Fe2Pt2PdNi3 in Pmm2 (-3% axial strain in the [001] direction) was studied in vdW-DF-cx, where its magnetization M equals 1.15 μB per atom. BaNi2Si2O7 in Cmcm was studied in PBE+U, where its magnetization M equals 0.00 μB per atom. Within AM05, KTlCr2F6 in Fm-3m ((001)-plane biaxial strain: +3%, cell clamped out of plane) is found to have a magnetization M of 0.80 μB per atom. Within vdW-DF-C09, PbFeCO2 in P4/mmm is found to have a magnetization M of 0.32 μB per atom. Within GGA-PBEsol, Mn2Fe5Ni in Amm2 is found to have a magnetization M of 1.65 μB per atom. Within GGA-PBE, Cs2NiSb2 in Cmcm is found to have a magnetization M of 0.00 μB per atom. Within GGA-PBEsol, gadolinium cuprate in I4/mmm is found to have a magnetization M of 2.00 μB per atom. zinc manganite in I41/amd was studied in PBE+U (remark: not the ground state), where its magnetization M equals 1.14 μB per atom. Within GGA-PBEsol, Ir3PdFe3 in R3 (remark: doubtful) is found to have a magnetization M of 1.20 μB per atom. V3C2F in P-4m2 (ε_biax = -1.2% in the (001) plane) was studied in GGA-PBE, where its magnetization M equals 0.29 μB per atom. Within r²SCAN, CrPtTe4 in P2/m (at 2 GPa) is found to have a magnetization M of 0.46 μB per atom. Within GGA-PBE, Mg17NiZn11 in Cm is found to have a magnetization M of 0.00 μB per atom. CrCoAs in P4/nmm (+4.5% biaxial strain in the (001) plane) was studied in LDA, where its magnetization M equals 0.68 μB per atom. Mn2PCl in R-3m was studied in PBE+U, where its magnetization M equals 0.00 μB per atom. Within GGA-PBE, manganochromite (manganese chromite) is found to have a magnetization M of 0.14 μB per atom. In the lab, MnCr2O4 (Fd-3m) shows a net moment of 0.157 μB/atom (roughly, in a non-collinear spiral order, at 5 K, from magnetisation curves, on a powder). Mn2SeTe in P-6m2 (ε_biax = +0.8% in the (0001) plane) was studied in GGA-PBE, where its magnetization M equals 0.00 μB per atom. ZnNi3O4 in R-3m ((0001)-plane biaxial strain: +2%, cell clamped out of plane) was studied in mBJ, where its magnetization M equals 0.00 μB per atom. Within GGA-PBE, MnFe2 in P-3m1 (ε_biax = -1.5% in the (10-10) plane) is found to have a magnetization M of 1.69 μB per atom. Rb5Co2FeO6 in I-42d was studied in r²SCAN, where its magnetization M equals 0.07 μB per atom. Within PBE+U, AgMnSi3O8 in Pc is found to have a magnetization M of 0.31 μB per atom. Within LDA, CoCu in P-6m2 is found to have a magnetization M of 0.77 μB per atom. Within GGA-PBE, Li2Mn3C2 in Pbam is found to have a magnetization M of 0.56 μB per atom. Sr2RuTiO6 in P4/mmm was studied in GGA-PBE (remark: doubtful), where its magnetization M equals 0.02 μB per atom. TaV2MoO6 in R3 was studied in GGA-PBE (remark: doubtful), where its magnetization M equals 0.30 μB per atom.